Task: estimate the HSE06 result for KNaTiO3 (C2/c).
Answer: volume 14.4 Å³/atom

Q: What does r²SCAN give for LiCa3RuO6 (R-3c)?
A: The volume is 11.9 Å³/atom.

Task: estimate the r²SCAN result for Nb2B3 (Cmcm).
Answer: volume 10.1 Å³/atom

Task: estimate the optB86b-vdW result for B20 manganese monosilicide (P2_13).
Answer: volume 11.4 Å³/atom
Measurements on MnSi (P213) find a volume of 11.84 Å³/atom (diffraction).

Q: What does r²SCAN+rVV10 give for NaBiO3 (Pnma)?
A: The volume is 12.8 Å³/atom.
In the lab, NaBiO3 (R-3) shows a volume of 14.30 Å³/atom (diffraction).

Task: estimate the r²SCAN result for Cs2NbF6 (P-3m1).
Answer: volume 19.3 Å³/atom
Experimentally, it has a volume of 19.50 Å³/atom (293 K, diffraction).

Q: What does r²SCAN give for Sr3Cr2O8 (R-3m)?
A: The volume is 13.8 Å³/atom.
Experiment gives Sr3Cr2O8 (R-3m) a volume of 13.89 Å³/atom (diffraction).

Q: What does r²SCAN give for TbMn2Ge2 (I4/mmm)?
A: The volume is 18.1 Å³/atom.

Q: What does r²SCAN+U give for V2F7 (C2/c)?
A: The volume is 14.3 Å³/atom.

Q: What does r²SCAN give for Pd2NbAl (Fm-3m)?
A: The volume is 15.7 Å³/atom.

Q: What does r²SCAN give for CaDy4Zn5 (P4/mmm)?
A: The volume is 22.6 Å³/atom.

Task: estimate the HSE06 result for In3Al5O12 (Ia-3d).
Answer: volume 10.3 Å³/atom

Q: What does r²SCAN give for In2SbTe (P4/mmm)?
A: The volume is 29.0 Å³/atom.

Q: What does HSEsol give for Cs2RbTe3 (C2/m)?
A: The volume is 47.4 Å³/atom.

Q: What does HSE06 give for calcite-type aluminum orthoborate?
A: The volume is 7.9 Å³/atom.
When it is measured, the volume is 7.91 Å³/atom (diffraction).

Q: What does r²SCAN give for Ta4Ru (R-3m)?
A: The volume is 16.9 Å³/atom.

Q: What does r²SCAN+U give for MgFe(CO3)2 (R-3)?
A: The volume is 9.5 Å³/atom.

Task: estimate the r²SCAN result for Sc8As4Se3 (C2/m).
Answer: volume 21.3 Å³/atom

Q: What does r²SCAN+rVV10 give for ordered MgTe0.5Se0.5 (P-4m2)?
A: The volume is 29.5 Å³/atom.

Q: What does r²SCAN+rVV10 give for Ti2Ge (P-62m)?
A: The volume is 16.1 Å³/atom.

Q: What does HSE06 give for Sr2PdO3 (Immm)?
A: The volume is 15.0 Å³/atom.
Experiment gives it a volume of 15.05 Å³/atom (diffraction).

Task: estimate the r²SCAN result for Sc2VRe3 (R-3m).
Answer: volume 16.9 Å³/atom

Task: estimate the r²SCAN+rVV10 result for SrAg2GeTe4 (I222).
Answer: volume 30.4 Å³/atom

Q: What does r²SCAN give for Pt5Ge2 (C2/c)?
A: The volume is 16.2 Å³/atom.

Q: What does r²SCAN give for zinc silicate-I?
A: The volume is 12.4 Å³/atom.
When Zn2SiO4 (R-3) is measured, the volume is 12.42 Å³/atom (diffraction).

Task: estimate the r²SCAN result for Mg2IrCu3 (R-3m).
Answer: volume 14.5 Å³/atom

Task: estimate the HSEsol result for SbAs3Te6 (Cm).
Answer: volume 29.3 Å³/atom

Q: What does r²SCAN give for YCu2 (Imma)?
A: The volume is 17.7 Å³/atom.
In the lab, it shows a volume of 18.07 Å³/atom (diffraction).

Q: What does HSE06 give for Sr3Al2O6 (P21)?
A: The volume is 15.7 Å³/atom.

Task: estimate the r²SCAN result for Fe2Sc2S5 (Cmc21).
Answer: volume 17.1 Å³/atom

Q: What does HSEsol give for AgBi3O6 (P2/m)?
A: The volume is 14.8 Å³/atom.

Q: What does LDA give for MgAl7 (Fm-3m)?
A: The volume is 16.4 Å³/atom.